DFT results

| formula | symmetry | case | experiment | functional | remark | result |
|---|---|---|---|---|---|---|
| ZrWO2 | P-6 | at 4 GPa | - | MACE-MPA-0 (machine-learned potential) | doubtful: it relaxed to a cell whose proportions differ from the given one's by over 8% | volume 12.4 Å³ per atom |
| AuTe2I | Pmma | -3% biaxial strain in the (010) plane | - | PBE+D3(BJ) | - | energy relative to the unstrained cell 12.05 meV/atom; mean in-plane stress, positive in tension -2.156 GPa |
| ScAs | Fm-3m | on the lattice of YAs | - | SevenNet-0 (machine-learned potential) | - | bulk modulus 30 GPa |
| SnTi$_2$O$_6$ | C222 | on the lattice of GeTi2O6 | - | PBE0 | - | calculated band gap 6.12 eV |
| ordered WS$_{1.5}$Se$_{0.5}$ | P3m1 | at 3 GPa | - | GFN1-xTB (tight binding) | - | calculated band gap 1.45 eV |
| PtNi$_3$Ge$_4$ | P4/mmm | - | - | DFT (PBE) | - | volume 14.1 Å³ per atom |
| wurtzite HgTe | - | +0.75% biaxial strain in the (11-20) plane | HgTe (zinc blende, F-43m): highest zone-centre phonon 116 cm⁻¹ (film, 1.5 K, resonant Raman scattering) | PET-MAD-S 1.6+D3(BJ) (machine-learned potential) | without LO-TO splitting | top optical phonon 141 cm⁻¹ |
| Sr$_2$H$_2$ClBr | P4mm | at 8 GPa | - | PET-OMAD-S (machine-learned potential) | - | lowest optical phonon at the zone centre (negative if imaginary) 105.6 cm⁻¹ |